Calculated properties

Q: What does DFT-r2SCAN give for Mg2C3 (Pnnm) (-2.4% biaxial strain in the (001) plane) (remark: without LO-TO splitting)?
A: The highest phonon wavenumber at q = 0 (without LO–TO splitting) is 1783 cm^-1.

Task: estimate the MACE-MPA-0 (machine-learned potential) result for tetragonal Pt₄Ag (#87) (remark: without LO-TO splitting).
Answer: highest phonon wavenumber at q = 0 (without LO–TO splitting) 170 cm^-1

Q: What does DFT-r2SCAN give for cubic PbSiO₃ (#221) (-1.5% biaxial strain in the (001) plane) (remark: without LO-TO splitting)?
A: The highest phonon wavenumber at q = 0 (without LO–TO splitting) is 598 cm^-1.

Task: estimate the r²SCAN+D3(BJ) result for PdAgC4N4 (Cmcm) (remark: without LO-TO splitting).
Answer: highest phonon wavenumber at q = 0 (without LO–TO splitting) 2264 cm^-1

Q: What does DFT-r2SCAN give for tetragonal NaLaSnO₄ (#129) (remark: without LO-TO splitting)?
A: The highest phonon wavenumber at q = 0 (without LO–TO splitting) is 744 cm^-1.

Task: estimate the GAM result for cubic Rh₃Ir (#221) (-3% uniaxial strain along [001]) (remark: without LO-TO splitting).
Answer: highest phonon wavenumber at q = 0 (without LO–TO splitting) 251 cm^-1

Q: What does PET-MAD-S 1.6 (machine-learned potential) give for trigonal InAl₅P₃Bi₃ (#156) (remark: without LO-TO splitting)?
A: The highest phonon wavenumber at q = 0 (without LO–TO splitting) is 413 cm^-1.

Task: estimate the DFT-r2SCAN result for cubic Rb₂CaZnF₆ (#225) (remark: without LO-TO splitting).
Answer: highest phonon wavenumber at q = 0 (without LO–TO splitting) 497 cm^-1

Task: estimate the PET-MAD-S 1.6 (machine-learned potential) result for orthorhombic Sr₂AuCu (#38) (remark: without LO-TO splitting).
Answer: highest phonon wavenumber at q = 0 (without LO–TO splitting) 134 cm^-1

Q: What does DFT-PBEsol give for tetragonal Sr₂AlO₃H (#107) (+3% biaxial strain in the (110) plane, other dimensions held) (remark: without LO-TO splitting)?
A: The highest phonon wavenumber at q = 0 (without LO–TO splitting) is 844 cm^-1.

Q: What does DFT-PBEsol give for tetragonal HfZrGa (#129) (remark: without LO-TO splitting)?
A: The highest phonon wavenumber at q = 0 (without LO–TO splitting) is 206 cm^-1.

Q: What does r²SCAN+D3(BJ) give for hexagonal WSSe (#187) (+2.4% shear strain between [1-100] and [0001]) (remark: without LO-TO splitting)?
A: The highest phonon wavenumber at q = 0 (without LO–TO splitting) is 431 cm^-1.
Experiment gives WSSe (Janus 2H-type monolayer, P3m1) a highest zone-centre phonon of 423 cm⁻¹ (monolayer, 10 K, Raman).

Q: What does DFT-r2SCAN give for Zr2Fe2Al (Immm) (-3% uniaxial strain along [100]) (remark: without LO-TO splitting)?
A: The highest phonon wavenumber at q = 0 (without LO–TO splitting) is 354 cm^-1.

Q: What does DFT-HSE06 give for cubic LaFeF₆ (#225) (-1.6% biaxial strain in the (110) plane) (remark: without LO-TO splitting)?
A: The highest phonon wavenumber at q = 0 (without LO–TO splitting) is 628 cm^-1.

Q: What does DFT-r2SCAN give for orthorhombic Sc₃As₂S (#71) (remark: without LO-TO splitting)?
A: The highest phonon wavenumber at q = 0 (without LO–TO splitting) is 277 cm^-1.

Q: What does HSE06+D3(BJ) give for cinnabar-type HgSe (remark: without LO-TO splitting)?
A: The highest phonon wavenumber at q = 0 (without LO–TO splitting) is 226 cm^-1.
In experiments on HgSe (F-43m), the highest zone-centre phonon is 132 cm⁻¹ (far-infrared reflectivity).

Task: estimate the DFT-r2SCAN result for orthorhombic Mg₇CdO₈ (#47) (remark: without LO-TO splitting).
Answer: highest phonon wavenumber at q = 0 (without LO–TO splitting) 641 cm^-1

Task: estimate the DFT (LDA) result for rhombohedral SnSb₂Te₄ (#166) (+2.4% biaxial strain in the (0001) plane) (remark: without LO-TO splitting).
Answer: highest phonon wavenumber at q = 0 (without LO–TO splitting) 157 cm^-1
In the lab, unstrained SnSb2Te4 (rhombohedral septuple-layer, R-3m) shows a highest zone-centre phonon of 162.4 cm⁻¹ (single crystal, 300 K, Raman).

Task: estimate the rVV10 result for hexagonal PCl₃ (#173) (remark: without LO-TO splitting).
Answer: highest phonon wavenumber at q = 0 (without LO–TO splitting) 466 cm^-1

Q: What does DFT-PBEsol give for Mg4ZnO5 (I4/mmm) (remark: without LO-TO splitting)?
A: The highest phonon wavenumber at q = 0 (without LO–TO splitting) is 629 cm^-1.

Task: estimate the DFT-PBEsol result for tetragonal HfZr₂Ag (#123) (remark: without LO-TO splitting).
Answer: highest phonon wavenumber at q = 0 (without LO–TO splitting) 181 cm^-1

Task: estimate the DFT-PBEsol result for monoclinic Ga₂AlB₃N₂As₄ (#8) (remark: without LO-TO splitting).
Answer: highest phonon wavenumber at q = 0 (without LO–TO splitting) 920 cm^-1

Task: estimate the DFT-HSE06 result for tetragonal In₂Al₂PSb₃ (#115) (remark: without LO-TO splitting).
Answer: highest phonon wavenumber at q = 0 (without LO–TO splitting) 341 cm^-1

Q: What does DFT-r2SCAN give for cubic VCoSi (#216) (remark: without LO-TO splitting)?
A: The highest phonon wavenumber at q = 0 (without LO–TO splitting) is 373 cm^-1.

Q: What does DFT-r2SCAN give for rhombohedral In₄NAs₂Bi (#160) (remark: without LO-TO splitting)?
A: The highest phonon wavenumber at q = 0 (without LO–TO splitting) is 512 cm^-1.

Task: estimate the PET-OMAD-S (machine-learned potential) result for Mg6Ir2Cu (P-3m1) (remark: without LO-TO splitting).
Answer: highest phonon wavenumber at q = 0 (without LO–TO splitting) 343 cm^-1

Q: What does DFT-r2SCAN give for rhombohedral Hf₂V₃Co (#166) (-1% uniaxial strain along [11-20]) (remark: without LO-TO splitting)?
A: The highest phonon wavenumber at q = 0 (without LO–TO splitting) is 329 cm^-1.

Q: What does DFT-r2SCAN give for orthorhombic GaAlPSb (#25) (remark: without LO-TO splitting)?
A: The highest phonon wavenumber at q = 0 (without LO–TO splitting) is 398 cm^-1.

Q: What does DFT-PBEsol give for tetragonal PtS (#84) (+0.75% biaxial strain in the (001) plane) (remark: without LO-TO splitting)?
A: The highest phonon wavenumber at q = 0 (without LO–TO splitting) is 446 cm^-1.

Q: What does rVV10 give for trigonal Zr₂SnSe₃Te₃ (#156) (on the lattice of Zr2TiSe3Te3) (remark: without LO-TO splitting)?
A: The highest phonon wavenumber at q = 0 (without LO–TO splitting) is 240 cm^-1.

Q: What does r²SCAN+D3(BJ) give for rhombohedral LaBr₂ (#160) (-1.2% biaxial strain in the (0001) plane) (remark: without LO-TO splitting)?
A: The highest phonon wavenumber at q = 0 (without LO–TO splitting) is 188 cm^-1.

Q: What does DFT-PBEsol give for orthorhombic Bi₂O₂S (#58) (+1% uniaxial strain along [001]) (remark: doubtful: this method may have relaxed the cell to another structure than the given one; without LO-TO splitting)?
A: The highest phonon wavenumber at q = 0 (without LO–TO splitting) is 515 cm^-1.